Calculated properties

- RuNi3 in Pm-3m, no. 221: OFR2 (remark: doubtful) mean Fermi velocity 2.461 10⁵ m/s
- RbGeO in I4/mmm, no. 139: MVS density of states within about 0.2 eV of the Fermi level 0.166 states/eV per atom
- Zn3NbAu4 in P4/mmm, no. 123: DFT (PBEsol) volume 15.7 Å³/atom
- CaCuBi in F-43m: DFT (PBEsol) volume 23.7 Å³/atom
- C4H8N2OS in P21/c, no. 14, under an applied pressure of 2 GPa: rVV10 lowest optical phonon at the zone centre (negative if imaginary) 58.78 cm⁻¹
- Tl2CaPbBr6 in Fm-3m, no. 225: vdW-DF-cx hole mass (harmonic mean over directions) 1.076 m_e
- CaZnO2 in Pmmn, no. 59: MACE-MPA-0 (machine-learned potential) volume 12.1 Å³/atom
- SiSn in Pnnm, no. 58: r2SCANh calculated band gap 1.10 eV
- CdCr2GeO6 in R3: PBEsol+SOC largest spin moment on one atom 2.836 μB, largest orbital moment on one atom, in size 0.033 μB
- Hf3VSe8 in R-3m: rev-vdW-DF2 (remark: doubtful) density of states within about 0.4 eV of the Fermi level 0.378 states/eV per atom, largest spin moment on one atom 1.249 μB
- NiTi austenite, under an applied pressure of 8 GPa: vdW-DF-cx volume 12.6 Å³/atom; vs experiment: NiTi (P21/m) at ambient pressure: volume = 13.69 Å³/atom (diffraction)
- V3Al2C2N3 in R3m, no. 160: SevenNet-l3i5 (machine-learned potential) lowest optical phonon at the zone centre (negative if imaginary) -84.58 cm⁻¹
- WO3 (tungstia) in Pbcn, no. 60, uniaxial strain ε = +1.2% along [001]: HSE06 hybrid DFT (remark: doubtful) hole mass (harmonic mean over directions) 1.575 m_e
- Ba2Ni2Pd2Sb3 in I-4m2: DFT (PBEsol) bulk modulus 76 GPa
- Ge2STe in R3m, no. 160, (0001) plane strained biaxially by +1.5%: DFT (PBEsol) volume 22.7 Å³/atom
- FePtPdNi5 in P4/mmm: PET-OMat-S (machine-learned potential) (remark: without LO-TO splitting) highest zone-center phonon frequency 271 cm-1